First-principles data

When O1 Si1 Zr3 in Cmcm is calculated with phonons alone in r2SCAN, at 300 K, the electron mean free path λ at 300 K (r2SCAN, with any SOC correction) is 8.4 nm and the ρph(300 K) is 33.82 μΩ-cm.
When C1 N4 Ti5 in R-3m is calculated with phonons alone in r2SCAN, at 300 K, the electron mean free path λ at 300 K (r2SCAN, with any SOC correction) is 4.3 nm and the ρph(300 K) is 19.20 μΩ-cm.
We ran phonons alone in r2SCAN, at 300 K on As1 Ge1 Sc2 in Cmcm and found that its electron mean free path λ at 300 K (r2SCAN, with any SOC correction) is 9.7 nm and its ρph(300 K) is 34.74 μΩ-cm.
Experiment gives SrCu2As2 (I4/mmm) a resistivity of 54 μΩ cm (in the basal plane, 300 K, four-probe ac). When SrCu2As2 in C2/m is calculated with phonons alone in r2SCAN, at 300 K, the electron mean free path λ at 300 K (r2SCAN, with any SOC correction) is 8.8 nm and the ρph(300 K) is 38.08 μΩ-cm.